Computed values

Experimentally, BN (P-6m2) has an optical gap of 5.83 eV (film, 1 layer, UV-vis absorption). When a 2D sheet of BN in P6̄m2, #187 (number of layers: 2) is calculated with DFT-HSE06, the calculated band gap is 5.8 eV.
When silver-site copper in CoAgAl₂ in P4/mmm, #123 (ε_biaxial = -3%, strain plane (001) in the ordered-cell basis, doping level 1/8) is calculated with DFT-PBEsol, the lattice constant a is 2.764 Å, the lattice constant c is 6.956 Å, the mean distance from the doped site to its 12 nearest neighbours is 2.765 Å and the change in volume per atom is -1.205 %.
We ran DFT-r2SCAN on In₂AlNP₂ (112̄0) in P3m1, #156 (3.8 Å thick film) and found that its electron affinity is 3.6 eV.
When Hf₂Ti₄C₃N₃ in Cm, #8 is calculated with DFT-r2SCAN, the density of states within about 0.4 eV of the Fermi level is 0.296 states/eV per atom.